First-principles data

monoclinic strontium zirconium iron germanide (SrZrFe4Ge4) (space group C2/m) / MACE-MPA-0 (machine-learned potential) (remark: doubtful: it relaxed to a cell whose proportions differ from the given one's by over 8%) / B0 84 GPa
CdHgSe2 (space group R3m) / PBEsol / B0 52 GPa
orthorhombic AgH2OCl (space group Pmma) / MACE-MPA-0+D3(BJ) (machine-learned potential) / B0 35 GPa
CrCo2 (space group Cmcm) / MEAM (force field) / B0 196 GPa
orthorhombic Nb-Pt-Zn compound NbPt6Zn (space group Amm2) / PET-OMat-S (machine-learned potential) / B0 213 GPa
orthorhombic francium copper bromide (Fr4CuBr3) (space group Cmmm) / PBEsol / B0 11 GPa
tetragonal molybdenum tungsten boride (MoWB) (space group P4/mbm) / MACE-MPA-0 (machine-learned potential) / B0 326 GPa
TaCr6Ge6 (space group P6/mmm) / PET-OMat-S (machine-learned potential) / B0 170 GPa
cubic silver bismuth selenide (Ag3BiSe4) (space group P-43m) / PET-MAD-S 1.6 (machine-learned potential) / B0 44 GPa
tetragonal Co-Au compound CoAu5 (space group P4/mmm) / EAM (force field) / B0 172 GPa
orthorhombic Fe-Ni-Mn compound Fe4Ni3Mn (space group Pmmm) / HSE06 (remark: doubtful: it relaxed to a cell whose proportions differ from the given one's by over 8%) / B0 144 GPa
trigonal lanthanum gallium silicide (LaGa2Si2) (space group P-3m1) / PBEsol / B0 76 GPa
SrScNi2Ga2 (space group P-3m1) / HSE06 / B0 68 GPa
rhombohedral InGa2B2Sb5 (space group R3m) / MACE-MPA-0 (machine-learned potential) / B0 54 GPa
cubic zirconium iron germanide (ZrFe2Ge) (space group Fm-3m) / LDA / B0 226 GPa
triclinic zinc mercury selenide (Zn2HgSe3) (space group P1) / PET-OMat-S (machine-learned potential) / B0 43 GPa
InAl3P2Sb2 (space group Cmm2) / r2SCAN / B0 66 GPa
SrCa3Ir2Ag2N2 (space group Pmna) / PBEsol / B0 85 GPa
Cd4SSe2Te (space group I-42m) / PBEsol / B0 52 GPa
Cd2InTaO6 (space group R3) / PET-OMat-S (machine-learned potential) / B0 151 GPa
orthorhombic HgF2 (mercuric fluoride) (space group Pnma) / r2SCAN / B0 91 GPa [measured: HgF2 (Fm-3m): bulk modulus = 94.4 GPa (powder, high-pressure X-ray diffraction)]
hexagonal lanthanum oxide (La3O) (space group P6_322) / PBEsol / B0 50 GPa
Sc2CoNiO6 (space group P21/c) / MACE-MPA-0 (machine-learned potential) / B0 164 GPa
orthorhombic zirconium boride (Zr2B3) (space group Cmcm) / PET-MAD-S 1.6 (machine-learned potential) / B0 173 GPa
monoclinic Mn-Sn compound MnSn (space group C2/m) / PBEsol / B0 106 GPa
monoclinic PtIrGeSi (space group Pm) / SevenNet-0 (machine-learned potential) / B0 140 GPa
cubic yttrium zirconium sulfide (Y2Zr2S7) (space group Fd-3m) / SevenNet-0 (machine-learned potential) / B0 78 GPa
orthorhombic Sc2AsSe (space group Pmmn) / r2SCAN / B0 87 GPa
Co8Pt3 (space group C2/m) / EAM (force field) / B0 199 GPa
Ba3ScSn2O9 (space group P-3m1) / MACE-MPA-0 (machine-learned potential) / B0 127 GPa
Cu2Ga2SeTe3 (space group Cm) / PET-MAD-S 1.6 (machine-learned potential) / B0 53 GPa
AlSc2CSn (space group P4/mmm) / PET-OMAD-S (machine-learned potential) / B0 104 GPa